Computed values

crystal	space group	case	theory	remark	result	expt.
CdHg2S3 (cadmium mercury sulfide)	Cm	neutral Hg-on-S antisite defect (Hg_S) (next to 1 Cd and 3 Hg), 30-atom host supercell	HSE	-	calculated widest band gap in the vicinity of the Fermi level 1.476 eV	-
CsBiNb2O7 (cesium bismuth niobium oxide)	Pmc21	neutral Cs monovacancy (V_Cs), 44-atom host supercell	GGA-PBEsol	-	calculated widest band gap in the vicinity of the Fermi level 2.499 eV; calculated energy gap between occupied and unoccupied states 0.000 eV	-
Ga2AlAsSe3	Cm	Sn replacing Al (Sn_Al), on 1 of 6 sublattice sites	HSE	-	calculated widest band gap in the vicinity of the Fermi level 0.914 eV; calculated energy gap between occupied and unoccupied states 0.000 eV	-
α-triphosphorus pentanitride	C2/c	-	optPBE-vdW	-	calculated widest band gap in the vicinity of the Fermi level 3.731 eV; calculated energy gap between occupied and unoccupied states 3.731 eV	P3N5 (amorphous): optical gap 5.1 eV (film, approximate value)
GaS	R-3m	-	LDA	-	calculated widest band gap in the vicinity of the Fermi level 1.387 eV; calculated energy gap between occupied and unoccupied states 1.387 eV	GaS (3-layer polytype, R-3m): band gap 2.55 eV (film, room-temperature photoluminescence)
Ga7AlP3As5	Cm	-	r²SCAN	-	calculated widest band gap in the vicinity of the Fermi level 1.429 eV; calculated energy gap between occupied and unoccupied states 1.429 eV	-
Al2CS	P-4m2	-	AK13	-	calculated widest band gap in the vicinity of the Fermi level 1.202 eV; calculated energy gap between occupied and unoccupied states 1.202 eV	-
TaCoSi (tantalum cobalt silicide)	F-43m	Nb replacing Ta (Nb_Ta), on 1 of 8 sublattice sites	DD-r2SCANH	-	calculated widest band gap in the vicinity of the Fermi level 1.714 eV; calculated energy gap between occupied and unoccupied states 1.714 eV	-
NaHf2N3	P-3m1	-	HSE12s+SOC	-	calculated widest band gap in the vicinity of the Fermi level 3.038 eV; calculated energy gap between occupied and unoccupied states 3.038 eV	-
Sr4Sn2PO7	Cm	close dopant pair	HSE	-	calculated widest band gap in the vicinity of the Fermi level 1.314 eV; calculated energy gap between occupied and unoccupied states 1.314 eV	-
Cs2Li2HfSe4 (cesium lithium hafnium selenide)	C222	Ba replacing Cs (Ba_Cs), on 1 of 8 sublattice sites	HSE	-	calculated widest band gap in the vicinity of the Fermi level 2.768 eV; calculated energy gap between occupied and unoccupied states 0.428 eV; cell spin magnetic moment 1 μB; largest local magnetic moment (spin contribution) 0.180 μB	-
Sr2SnO4 (strontium orthostannate)	Cmce	In replacing Sr (In_Sr), on 1 of 8 sublattice sites	TPSSh	-	calculated widest band gap in the vicinity of the Fermi level 1.750 eV; calculated energy gap between occupied and unoccupied states 0.659 eV; cell spin magnetic moment 0.988 μB; largest local magnetic moment (spin contribution) 0.354 μB	undoped Sr2SnO4 (Cmce): optical gap 4.6 eV (roughly, at an unstated temperature, by optical absorption)
Na3TeH	P63/mmc	P replacing Te (P_Te), on 1 of 6 sublattice sites	HLE17	-	calculated widest band gap in the vicinity of the Fermi level 2.433 eV; calculated energy gap between occupied and unoccupied states 0.000 eV	-
Ge11C	C2	-	HSE	-	calculated widest band gap in the vicinity of the Fermi level 0.546 eV; calculated energy gap between occupied and unoccupied states 0.546 eV	-
InGa4AsSb4	Cm	-	PBEsol0	doubtful: the k-mesh, or the interpolation on it, may be too coarse	calculated widest band gap in the vicinity of the Fermi level 0.523 eV; calculated energy gap between occupied and unoccupied states 0.523 eV	-
RbSb2Se4	P-1	As replacing Se (As_Se) (site 3 of 4), on 1 of 24 sublattice sites	HSE	-	calculated widest band gap in the vicinity of the Fermi level 1.565 eV; calculated energy gap between occupied and unoccupied states 0.000 eV	-
SrVZnF6 (strontium vanadium zinc fluoride)	P312	neutral vanadium interstitial, 27-atom host supercell	GGA-PBEsol	-	calculated widest band gap in the vicinity of the Fermi level 0.236 eV; calculated energy gap between occupied and unoccupied states 0.236 eV	-
SrAlNbO5 (strontium aluminum niobium oxide)	C2/c	Sn replacing Nb (Sn_Nb), on 1 of 4 sublattice sites	HSE	doubtful: the run may have ended in a false, metastable or unconverged electronic or spin state	calculated widest band gap in the vicinity of the Fermi level 4.414 eV; calculated energy gap between occupied and unoccupied states 0.000 eV; largest local magnetic moment (spin contribution) 0.168 μB	-
Y3BiO3 (yttrium bismuth oxide)	P-1	Se replacing O (Se_O) (site 3 of 3), on 1 of 12 sublattice sites	DD-r2SCANH	-	calculated widest band gap in the vicinity of the Fermi level 0.915 eV; calculated energy gap between occupied and unoccupied states 0.915 eV	-
MgCd4S5 (magnesium cadmium sulfide)	I-4m2	-	HSE	-	calculated widest band gap in the vicinity of the Fermi level 2.536 eV; calculated energy gap between occupied and unoccupied states 2.536 eV	-
stannite Cu2HgGeS4	I-42m	Cd substituting for Ge, 1 in 4	HSE	-	calculated widest band gap in the vicinity of the Fermi level 1.009 eV; calculated energy gap between occupied and unoccupied states 0.000 eV	undoped Cu2HgGeS4 (high-temperature orthorhombic, Pmn21): band gap 1.6 eV
Li4Ca3Si2N6	C2/m	neutral N interstitial (N_i), 30-atom host supercell	DD-RSH-CAM	-	calculated widest band gap in the vicinity of the Fermi level 3.644 eV; calculated energy gap between occupied and unoccupied states 3.644 eV; cell spin magnetic moment 1 μB; largest local magnetic moment (spin contribution) 0.334 μB	-
Hg3AsS4Br	P63mc	-	HSE	doubtful: it relaxed to a cell whose proportions differ from the given one's by over 8%	calculated widest band gap in the vicinity of the Fermi level 2.539 eV; calculated energy gap between occupied and unoccupied states 2.539 eV	optical gap 2.43 eV (taken as an indirect gap, at room temperature, from a Tauc plot of absorption, on a single crystal)
NaBH3	P-1	Li replacing Na (Li_Na), on 1 of 12 sublattice sites	HSE	-	calculated widest band gap in the vicinity of the Fermi level 5.925 eV; calculated energy gap between occupied and unoccupied states 5.925 eV	-